DFT results

Cs3FeBr5 in I4/mcm; hybrid DFT (HSE06); calculated band gap: 3.50 eV
Ca3EuZr4O12 in Pm; DFT (r2SCAN); calculated band gap: 0.54 eV
Rb4LiF6 in Cc; DFT (r2SCAN); calculated band gap: 0.84 eV
MgTa2Ir2 in P4/mbm; DFT (r2SCAN); calculated band gap: 0.00 eV
Ba2NF in Fd-3m; DFT (r2SCAN); calculated band gap: 1.02 eV
BaPd2InSi in P4/nmm; DFT (r2SCAN); calculated band gap: 0.00 eV
RbI3O8 in P-4; r2SCAN+rVV10; calculated band gap: 3.51 eV
C3H3N7O3 in P-1; hybrid DFT (HSE06); calculated band gap: 4.25 eV
Cu2TcCl6 in R-3; hybrid DFT (HSE06); calculated band gap: 1.87 eV
Na4Ra3Sb4 in Immm; hybrid DFT (HSE06); calculated band gap: 0.30 eV
MgIn3Bi2 in I41/amd; r2SCAN+rVV10; calculated band gap: 0.00 eV
FeAl2SnO6 in P1; r2SCAN+U; calculated band gap: 1.55 eV
AlPS4 (aluminium thiophosphate) in C2/m; hybrid DFT (HSE06); calculated band gap: 2.99 eV
Sn4Se3S in Pm; hybrid DFT (HSE06); calculated band gap: 0.99 eV [observed: Sn4Se3S (alloy, Pnma): band gap 0.94 eV (300 K)]
AcRhPN in P4/nmm; DFT (r2SCAN); calculated band gap: 0.00 eV
C10H14B2CdCl4N2O4 in P-1; hybrid DFT (HSE06); calculated band gap: 3.58 eV